r2SCAN+rVV10 run on Hg3O in P3_121 finished: crystallographic density Dx = 12.84 g cm⁻³, atomisation energy per atom = 1.47 eV/atom
r²SCAN run on Yb2AlSi2 in Immm finished: crystallographic density Dx = 7.05 g cm⁻³, ΔE vs. competing phases = 57 meV atom⁻¹, atomisation energy per atom = 3.99 eV/atom, density of states at the Fermi level = 1.02 per eV per atom
r2SCAN+rVV10 run on Si5As3H in C2/m finished: computed min. direct gap = 1.22 eV
diffusion Monte Carlo on cohesion (with LDA's fixed nodes) run on Li2BeTeBr2 in R3m finished: E_coh (DMC) = 3.29 eV/atom
r²SCAN run on CaBe2Ge2-type YIr2Si2 finished: V/N = 16.6 Å³ per atom; vs measured: volume = 16.12 Å³/atom (293 K, diffraction)
HSE06 run on Li3VS4 in Pmn2_1 finished: computed electronic band gap = 2.65 eV
r2SCAN+rVV10 run on Rb2CrBr4 in P2_1/c finished: V/N = 34.2 Å³ per atom
r2SCAN+rVV10 run on Cs3Li2Hf2Cl13 in C2 finished: computed electronic band gap = 3.39 eV